CsCl-type LiPd: calculated and measured properties

Lattice constant a: calculated: r²SCAN 2.959 Å; GGA-PBE 2.991 Å; GGA-PBEsol 2.94 Å | lab: 2.986 Å (diffraction); 2.977 Å (diffraction)
Volume: calculated: HSE12s+SOC 13.19 Å³/atom; optB88-vdW 13.33 Å³/atom; GGA-PBEsol 12.7 Å³/atom; LAK 14.1 Å³/atom; HSE 13.16 Å³/atom; LDA 12.11 Å³/atom; r²SCAN 12.96 Å³/atom; PET-MAD-S 1.6 (machine-learned potential) 13.01 Å³/atom; MS2 12.6 Å³/atom; GGA-PBE 13.4 Å³/atom; HSEsol 12.69 Å³/atom; TPSS 12.97 Å³/atom; PET-OMat-S (machine-learned potential) 13.41 Å³/atom; revPBE 13.91 Å³/atom | lab: 13.31 Å³/atom (diffraction); 13.19 Å³/atom (diffraction)